{"compound": "monoclinic GeSi₁₁", "space_group": "Cm", "method": "GFN1-xTB (tight binding)", "mean atomic volume [Å³ per atom]": 22.2}
{"compound": "Li2MnTi3O8", "space_group": "R-3m", "method": "PBE+U", "largest atomic spin magnetic moment [Bohr magnetons]": 4.550}
{"compound": "rhombohedral GaAlSb₂", "space_group": "R3m", "method": "DFT-r2SCAN", "remark": "without LO-TO splitting", "highest-frequency Γ mode without LO–TO splitting [cm^-1]": 322}
{"compound": "monoclinic In₃PAsSb", "space_group": "Cm", "system": "+2.4% equibiaxial strain in (100)", "method": "SevenNet-l3i5 (machine-learned potential)", "energy relative to the unstrained structure [meV/atom]": 9.089, "average in-plane stress (tensile positive) [GPa]": 1.962}
{"compound": "monoclinic Fe₆ZnGe", "space_group": "P2/m", "method": "MACE-MPA-0 (machine-learned potential)", "B0 [GPa]": 148}
{"compound": "MgZn5O6", "space_group": "Cm", "system": "+3.6% uniaxial strain along [001]", "method": "rigid-ion Morse (force field)", "energy relative to the unstrained structure [meV/atom]": 5.205, "uniaxial stress (+ tensile, − compressive) [GPa]": 4.065}
{"compound": "orthorhombic In₂Ga₂SeTe₃", "space_group": "Fmm2", "method": "PET-OMat-S (machine-learned potential)", "formation energy from the elements [eV per atom]": -0.35}
{"compound": "ZnO", "space_group": "F-43m", "system": "+3% uniaxial strain along [111], other dimensions held", "method": "DFT-PBEsol", "lowest Γ-point phonon frequency excluding acoustic modes (imaginary reported as negative) [cm^-1]": 362.2}
{"compound": "PbSrTi2O6", "space_group": "P4mm", "method": "DFT-PBE", "remark": "doubtful", "conduction-band effective mass [m_0]": 0.66}
{"compound": "TaSnS2", "space_group": "P63/mmc", "system": "+2% biaxial strain in the (0001) plane, other dimensions held", "method": "DFT-r2SCAN", "calculated E_gap [eV]": 0.00, "experimental value": "unstrained TaSnS2 (P63/mmc): band gap 0 eV (a metal, no gap)"}
{"compound": "orthorhombic ScPb₂TaO₆", "space_group": "Amm2", "system": "uniaxial [001] strain of -1%", "method": "PBEsol0", "calculated E_gap [eV]": 4.45}
{"compound": "Pd4GeSi3", "space_group": "Pm", "method": "r2SCAN+rVV10", "remark": "doubtful: it includes the strain energy of another functional's geometry", "formation energy from the elements [eV per atom]": -0.49}